First-principles data

formula  space group  system  theory  remark  magnetic moment [μB/atom]  expt.
Sn2Mn  I4/mcm  biaxially strained by +2.4% in the (110) plane, cell otherwise fixed  PBEsol  -  0.75  -
Fe2Ni3Co  P3m1  -  PBEsol  -  1.41  -
GaCo6Fe5  Cmmm  +2.25% [001]/[010] shear strain  HSE06  -  2.08  -
BaSrRu2O6  Imm2  +1.5% uniaxial strain along [001]  LDA  -  0.27  -
CsCrO2  Fd-3m  -  PBEsol+SOC  -  0.75  -
NdVO3  Pm-3m  -  PBEsol  doubtful  0.71  -
VBBiO  P4/nmm  -  MS2  -  0.47  -
RuMnCaSi2  I-4m2  parallel spin alignment  PBEsol  -  0.45  -
PtCo4V2GeSi4  I4mm  at 7.5 GPa  PBEsol  -  0.00  -
FeLiC2O6  R-3  -  HSE06  not the ground state  0.50  -
Rh2CrTe4  C2/m  -  v2-sregTM  -  0.50  -
NiPt3  P4/mmm  -  vdW-DF-C09  -  0.30  -
ordered MnCo2Si0.5Ge0.5  P4/mmm  -  PBEsol  -  1.25  -
CoFe4Sb4  I4/m  -  PBEsol  -  0.89  -
EuLi2GeS4  I-42m  ε_biax = +0.75% in the (100) plane  PBEsol  -  0.88  -
NiCo2  Pnma  -  vdW-DF-C09  -  1.29  -
FeGaO3  P63/mmc  spins parallel  PBEsol  -  1.00  FeGaO3 (orthorhombic Pc2_1n, Pna21): saturation moment per atom = 0.09 μB (ceramic, 5 K, vibrating sample magnetometry)
NbVBr6  Fm-3m  at 2 GPa  TM  -  0.25  -
V4Pd4AgAu3  C2  -  WC  -  0.00  -
Co2PtNi3  P3m1  -3.6% biaxial strain in the (0001) plane  TASK  -  1.03  -
ReTe2Cl12  P-1  ε_[001] = +2.4%, uniaxial  PBEsol+SOC  -  0.20  -
Ti2CrCN2  Fmm2  at 8 GPa  N12-SX  -  0.00  -
FeCuGe  Cmcm  on the lattice of FeCuSi  GAM  -  0.00  -
Ba2VO3H  Immm  at 6 GPa  HSE06  -  0.00  -
MnMg2IBr5  Cm  ferromagnetically ordered  PBEsol0  -  0.56  -
V3BaO8  C2/m  ε_biax = +1% in the (001) plane  BEEF-vdW  -  0.08  -
FeRb2F5  P4/mmm  ε_[001] = +1.5%, uniaxial  r2SCAN  -  0.00  -
scheelite-type SmAsO4  -  ε_biax = +0.8% in the (001) plane  HSE12  -  0.83  -
Fe2BC3  Fmm2  -  r2SCAN  -  0.87  -
Heusler Ni2MnSb  Fm-3m  +2% [001] uniaxial strain, lateral dimensions fixed  LDA  -  1.02  unstrained Ni2MnSb (Fm-3m): saturation moment per atom = 0.8175 μB (low-temperature magnetization)
MnNa2F6  P-31m  ferromagnetic (0001) sheets with alternating magnetization  r²SCANh  -  0.00  -
Pt2Co3Mo3  Pmm2  -  r2SCAN  -  0.69  -